Computed values

Compound & Symmetry & System & experiment & Method & Remark & Result \\
\hline
YFe2Zn & R3m & - & - & HISS & doubtful: it relaxed to a cell whose proportions differ from the given one's by over 8% & electronic density of states near the Fermi level (within about 0.2 eV) 0.342 states/eV per atom; degree of spin polarisation around E$_{F}$ 29.76 %; highest spin moment of any atom 3.036 μ_B \\
tetragonal RhAg$_{2}$Zn$_{4}$ & I4/mmm & - & - & r²SCAN & - & calculated density 8.611 g/cm3; mean distance to the closest neighbouring atom 2.672 Å; a-axis lattice constant 5.558 Å; c 7.243 Å; average nearest-neighbor distance at the 12-coordinate Ag site 2.848 Å \\
orthorhombic VPt & Cmmm & - & - & HSE & - & enthalpy of formation -0.62 eV atom⁻¹ \\
trigonal Zr$_{2}$S$_{3}$Te & P3m1 & (0001) in-plane biaxial strain of -0.5% & - & rVV10 & - & volume 24.9 Å^3/atom \\
orthorhombic LaPd$_{4}$Zn & Cmmm & ε$_{biax}$ = -4.5% in the (100) plane, all other strains zero & - & PET-OMat-S (machine-learned potential) & without LO-TO splitting & top zone-centre optical mode 296 cm^-1 \\
ZnSe & P3m1 & +2% biaxial strain in the (0001) plane & unstrained ZnSe (sphalerite, F-43m): band gap = 2.58 eV (at Γ) & MS2 & - & calculated E$_{g}$ 1.52 eV \\
trigonal AgGaPH & P3m1 & - & - & HSE & - & enthalpy of formation 0.07 eV atom⁻¹ \\
BaAcO2I & I4mm & - & - & GGA-PBEsol & - & low-frequency dielectric constant 13.1 \\
orthorhombic ZrPt$_{2}$ & Immm & lattice parameters set to NbPt$_{2}$ values & - & PET-MAD-S 1.6 (machine-learned potential) & without LO-TO splitting & top zone-centre optical mode 204 cm^-1 \\
AlInSi2S6 & Cm & +2.4% uniaxial strain along [100], other dimensions held & - & r2SCAN+D3(BJ) & - & lowest zone-center optical phonon frequency (negative if imaginary) 66.19 cm^-1 \\
monoclinic BeHgS$_2$Se$_2$Zn$_2$ & #3 & shear strain of +3% between the [001] and [010] directions & - & PET-MAD-S 1.6 (machine-learned potential) & - & strain energy E$_{s}$ 2.015 meV per atom; shear stress 1.059 GPa \\
RaPdBr6 & R-3m & - & - & PET-MAD-S 1.6 (machine-learned potential) & - & c$_{44}$ 14.10 GPa; isotropic Poisson ratio (VRH) 0.279; polycrystalline longitudinal sound velocity 2.551 km s⁻¹; v$_{t}$ (polycrystal) 1.413 km s⁻¹; Debye temperature Θ$_{D}$ from the average sound velocity 147.4 K \\
orthorhombic HfZr$_{3}$ & Pmm2 & - & - & PET-OMAD-S (machine-learned potential) & - & bulk modulus B$_{0}$ 91 GPa \\
orthorhombic Sc$_{3}$P$_{2}$Se & Immm & lattice parameters set to Sc$_{3}$As$_{2}$Se values & - & r²SCAN & - & lowest zone-center optical phonon frequency (negative if imaginary) 128.6 cm^-1 \\
TaSiSb & P4/nmm & - & - & r²SCAN & - & phonon-limited basal-plane resistivity at room temperature 25.49 μΩ·cm; phonon contribution to the c-axis resistivity at room temperature 39.53 μΩ·cm; λ$_{ep}$ 0.159; average distance an electron travels between collisions at room temperature 14.74 nm \\
tetragonal TaSiAs & P4/nmm & - & volume = 16.03 Å³/atom (diffraction) & PET-OMAD-S (machine-learned potential) & - & volume 15.8 Å^3/atom \\